First-principles data

Calculations on Ba2ScSbO6 (Fm-3m) with LDA (remark: doubtful: it includes the strain energy of another functional's geometry) yield a formation energy per atom of -3.05 eV per atom.
Calculations on Rb2Ca2SbBi (P4mm, no. 99) (+3% [100] uniaxial strain) with HSE06 yield a calculated energy gap of 1.68 eV.
Calculations on AgSbS (C2/m, no. 12) (at a pressure of 1.5 GPa) with HSE06 (remark: doubtful: this method may have relaxed the cell to another structure than the given one) yield a calculated direct gap Eg,dir of 0.767 eV.
Calculations on Cs2MgH4 (I4/mmm, no. 139) (+0.8% [100] uniaxial strain) with SevenNet-l3i5+D3(BJ) (machine-learned potential) yield a cell volume per atom of 19.1 Å³/atom. In the lab, unstrained Cs2MgH4 (Pnma) shows a volume of 23.59 Å³/atom (diffraction).
Calculations on LuHf2Ir3Co3In3 (Imm2) with PBEsol (remark: not the ground state) yield a formation energy per atom of -0.44 eV per atom.
With MACE-MPA-0 (machine-learned potential), we obtain for Sr8Pt2PdAu (P-1, no. 2) a cell volume per atom of 40.8 Å³/atom.
Calculations on CuTa2Sb3 (P-4m2, no. 115) with PBEsol (remark: without LO-TO splitting) yield a highest phonon wavenumber at q = 0 (without LO–TO splitting) of 204 cm⁻¹.
With r2SCAN, we obtain for ordered Mg0.25Zn0.25Cd0.25Hg0.25Se (I-4, no. 82) a cell volume per atom of 26.7 Å³/atom.